DFT results

Within GFN1-xTB (tight binding), Ge5Si2C (space group P3m1) is found to have a volume of 21 Å³/atom.

perite (PbBiO2Cl) was studied in GGA-PBE, where its volume equals 20 Å³/atom. In experiments on it, the volume is 19.49 Å³/atom (diffraction).

monoclinic Ti4CoNi3Si4 (space group Pm, #6) (+2% biaxial strain in the (001) plane) was studied in DFT-LDA, where its volume equals 13 Å³/atom.

Within GGA-PBE, In3NPAs (space group P3m1) (-0.75% uniaxial strain along [0001]) is found to have a volume of 24 Å³/atom.

tetragonal TaSbSe5 (space group I4mm, #107) was studied in GGA-PBE, where its volume equals 47 Å³/atom.

cubic TiZn (space group Pm-3m, #221) (at 9 GPa) was studied in r²SCAN, where its volume equals 14 Å³/atom.

Ti4CN3 (space group P4/mmm) (-2% uniaxial strain along [001]) was studied in GFN1-xTB (tight binding), where its volume equals 9 Å³/atom.

orthorhombic AuSn8Sb (space group C222, #21) was studied in LAK, where its volume equals 31 Å³/atom.

Within GGA-PBE, In2O3 (space group C2/m) is found to have a volume of 14 Å³/atom. Experimentally, In2O3 (R-3c) has a volume of 12.61 Å³/atom (diffraction).

Within EAM (force field), tetragonal Fe6PtPd5 (space group P4/mmm, #123) (-0.8% uniaxial strain along [100]) is found to have a volume of 13 Å³/atom.

tetragonal BaSrZr2O6 (space group P4/mmm, #123) (+0.75% biaxial strain in the (001) plane) was studied in GGA-PBEsol, where its volume equals 15 Å³/atom.

NaIF2 (space group R-3m) was studied in GGA-PBEsol, where its volume equals 22 Å³/atom.